Task: estimate the MACE-MPA-0 (machine-learned potential) result for O1 S8 W3 in Cmmm, #65 (external pressure of 6 GPa).
Answer: V/N 23.3 A^3/atom

Q: What does r2SCAN+SOC give for Ag2 Cs1 Fr1 Te2 in P3̄m1, #164?
A: The V/N is 38.4 A^3/atom.

Task: estimate the HSE06 result for Cd1 Cu2 Se2 Si1 Te2 in Fmm2, #42.
Answer: V/N 25.4 A^3/atom

Q: What does PET-MAD-S 1.6+D3(BJ) (machine-learned potential) give for ordered Zn₀.₇₅Cd₀.₂₅At₂ in P3̄m1, #164?
A: The V/N is 34.4 A^3/atom.

Task: estimate the HSE06 result for As3 Cu1 Pb2 in Cc, #9.
Answer: V/N 27.4 A^3/atom

Task: estimate the r2SCAN+SOC result for Nb2 Pt1 in I4/mcm, #140 (+1.6% equibiaxial strain in (001)).
Answer: V/N 18.1 A^3/atom

Q: What does MS-PBEl give for Ru2CoAl3 in P4/mmm?
A: The V/N is 12.8 A^3/atom.

Task: estimate the HSE06 result for Al1 As3 Ga4 N2 in C2, #5 (external pressure of 8 GPa).
Answer: V/N 16.1 A^3/atom

Q: What does SCAN+rVV10 give for ordered Ge₀.₁₂₅Si₀.₈₇₅ in Cmm2, #35?
A: The V/N is 21.3 A^3/atom.

Task: estimate the PET-OMat-S (machine-learned potential) result for Mg1 Y2 in P4/mmm, #123.
Answer: V/N 29.3 A^3/atom

When SnCl2 (Pnma) is measured, the volume is 26.49 Å³/atom (diffraction).
Q: What does r2SCAN give for tin dichloride (SnCl₂) in P2₁/m, #11?
A: The V/N is 30.5 A^3/atom.

Q: What does PBEsol give for As1 Ba3 H3 Mg3 N2 in R3, #146?
A: The V/N is 18.4 A^3/atom.